DFT results

compound & symmetry & case & lab value & functional & remark & result \\
\hline
B$_4$W & P6$_3$/mmc & - & - & DFT-r2SCAN & - & formation energy -0.24 eV per atom \\
Se$_2$TeZr & Pm & - & - & r2SCAN+rVV10 & - & formation energy -1.13 eV per atom \\
Be$_2$CaGe$_2$ & P4/nmm & (101) facet & - & DFT-r2SCAN & - & surface energy 0.95 J/m² \\
Mo$_6$S$_8$Sr & R$\bar{3}$ & - & - & DFT-r2SCAN & - & net magnetic moment 0.12 μB per atom \\
wurtzite MnN & - & (10$\bar{1}$3) facet & - & DFT-r2SCAN & - & surface energy 1.62 J/m² \\
Ni5O4S & P63/mmc & compare: mixture & - & LDA against the same mixture relaxed again & - & energy in LDA above the mixture of its competing phases 46 meV per atom \\
Zn$_4$Zr$_5$ & I4/mmm & (112) facet & - & DFT-r2SCAN & - & work function 3.93 eV \\
H$_4$Na$_2$Pd & I4/mmm & - & - & DFT-r2SCAN & - & computed band gap 2.53 eV \\
AuIn$_3$Li$_2$Pd$_2$Ti$_3$ & Imm2 & start: r²SCAN & - & G0W0@r2SCAN & - & least direct gap by G0W0 from r2SCAN 0.70 eV; excess of the least direct gap over the band gap by G0W0 from r2SCAN 0.09 eV \\
CuNa$_4$O$_3$ & Immm & - & - & r2SCAN+U & - & largest atomic moment 0.54 μB; magnetisation 0.00 T; lead of parallel spins over the best other order -186 meV per magnetic atom \\
Cu$_4$S$_5$ & R3m & - & - & r2SCAN+rVV10 & - & plasma frequency along a 4.08 eV; plasma frequency along b 4.08 eV; plasma frequency along c 1.56 eV; highest plasma frequency of any direction 4.08 eV \\
GeO$_2$ & P2/m & temperature: 300 & GeO2 (P42/mnm): thermal conductivity = 52.9 W/(m K) (film, 1100 nm, along c, 300 K, time-domain thermoreflectance) & Boltzmann equation in PET-MAD, on a structure that the potential relaxed and DFT didn't & - & share of the lattice thermal conductivity that is tunnelling between modes at 300 K by the Boltzmann equation in a learned potential 2.46 %; share of the heat-carrying phonons' scattering that is by four-phonon collisions at 300 K by the Boltzmann equation in a learned potential 2.7 %; free path beyond which half of the heat is carried at 300 K by the Boltzmann equation in a learned potential 79.7 nm; lattice thermal conductivity along a at 300 K by the Boltzmann equation in a learned potential 17.37 W/(m K); lattice thermal conductivity along b at 300 K by the Boltzmann equation in a learned potential 44.32 W/(m K); lattice thermal conductivity along c at 300 K by the Boltzmann equation in a learned potential 21.43 W/(m K) \\
CsO$_8$Sb$_3$ & P$\bar{3}$m1 & carriers: electrons & - & a thermal average over PBEsol's bands (fitted to HSE06's) & - & electrons' conductivity mass on HSE06's bands 0.465 mₑ \\
ErMn2H6 & F-43m & - & - & DFT-r2SCAN & 4f moments left out & net magnetic moment 0.00 μB per atom \\
Ga$_4$OSe$_4$ & Cm & - & - & DFT-r2SCAN & - & density 4.66 g/cm³; energy above competing phases 56 meV/atom; cohesive energy 3.60 eV/atom \\
CsSi$_2$ & P$\bar{3}$m1 & spin-orbit: if heavy & - & r2SCAN with the coupling to phonons & - & Sommerfeld coefficient γ in r2SCAN, with any correction for spin-orbit coupling 2.96 mJ/(mol K²) \\